BiK2OF5 [I4mm] by r2SCAN meta-GGA → lowest optical phonon at the zone centre (negative if imaginary) -33.88 cm⁻¹, mean electronic relative permittivity 2.170, long-wavelength refractive index (mean over directions) 1.473
CrCo2Te4 [P-42m] by vdW-DF-cx (remark: not the ground state) → theoretical band gap 0.00 eV
AuCuCs2Cl6 [I4/mmm] by r2SCAN meta-GGA → volume 28.2 Å³/atom
Cd2La2CuAgP4 [Cm], on the lattice of Mg2La2CuAgP4 by HSE06 hybrid DFT → theoretical smallest direct gap 0.857 eV
platinum silicide [C2/m] by HSE06 hybrid DFT → volume 16.0 Å³/atom; vs experiment: PtSi (Pnma): volume = 14.79 Å³/atom (diffraction)
Ca4AsSbO [I4mm] by DFT-LDA → elastic constant C13 31.95 GPa, elastic constant C33 90.26 GPa, elastic constant C44 35.24 GPa, Poisson's ratio (Hill average) 0.226, longitudinal speed of sound in a polycrystal 5.359 km/s, transverse speed of sound in a polycrystal 3.191 km/s
RuPSe [P2_1/c] by PBEsol+DMFT → largest lasting moment of a d shell in the paramagnet 0.000 μB, largest instantaneous moment of a d shell 1.427 μB
Mg2SrAs2 [I4/mmm] by BEEF-vdW → lowest optical phonon at the zone centre (negative if imaginary) 44.22 cm⁻¹
CsKAg2O4 [C2], -3% biaxial strain in the (001) plane, other dimensions held by B3PW91 → theoretical band gap 3.13 eV
Al4B2As3Sb3 [P3m1] by GGA-PBEsol → bulk modulus 65 GPa
Ag4CaP2 [Cmmm], pressurized to 10 GPa by DFT-LDA → density of states within about 0.2 eV of the Fermi level 0.245 states/eV per atom
ordered CdS0.75Te0.25 [Cm], uniaxially strained by -0.5% along [100] by PET-OMAD-S (machine-learned potential) (remark: without LO-TO splitting) → top optical phonon 278 cm-1
ordered AlAs0.75Sb0.25 [P3m1] by PET-OMat-S (machine-learned potential) (remark: without LO-TO splitting) → top optical phonon 360 cm-1
Ag3B [P6_322] by optB88-vdW → density of states within about 0.2 eV of the Fermi level 0.145 states/eV per atom
B1 hafnium mononitride by r2SCAN meta-GGA → volume 11.6 Å³/atom; vs experiment: volume = 11.53 Å³/atom (diffraction)
Hg3SSe2 [P3m1], pressurized to 2 GPa by Stillinger-Weber (force field) (remark: without LO-TO splitting) → top optical phonon 349 cm-1
CuAuRb2Se2 [C2/m] by PET-OMAD-S (machine-learned potential) (remark: without LO-TO splitting) → top optical phonon 310 cm-1
Pb5C4Ge [I-4m2], +0.5% biaxial strain in the (001) plane by OFR2 → density of states within about 0.2 eV of the Fermi level 0.141 states/eV per atom
ilmenite-type zinc metatitanate [R-3], (0001)-plane biaxial strain: +1.2% by r²SCAN+D3(BJ)-ATM → lowest optical phonon at the zone centre (negative if imaginary) 136.5 cm⁻¹, mean electronic relative permittivity 5.351, long-wavelength refractive index (mean over directions) 2.313, birefringence (extraordinary less ordinary index) -0.249
Zn2MgSe3 [I-4m2], (001)-plane biaxial strain: -1% by GLLB-SC → theoretical band gap 2.98 eV
Li3AgSn2O6 [P21] by WC (remark: doubtful: it includes the strain energy of another functional's geometry) → energy of formation -1.42 eV/atom
ordered BeCdSe1.5Te0.5 [Pm] by r2SCAN meta-GGA → density 5.226 g/cm³, mean distance to the nearest neighbour 2.407 Å, lattice constant a 6.875 Å, lattice constant b 4.034 Å, lattice constant c 6.959 Å, β of the conventional cell 90.11 °
ordered Cd0.5Zn0.5Se0.25Te0.75 [P-4m2] by DFT-LDA → bulk modulus 53 GPa
Al2Pt5La [I4/mmm] by GGA-PBEsol → density of states within about 0.2 eV of the Fermi level 0.277 states/eV per atom, shear modulus (Hill average) 51.33 GPa, Young's modulus (Hill average) 140.3 GPa, elastic constant C11 247.8 GPa, elastic constant C12 138.0 GPa, elastic constant C13 145.7 GPa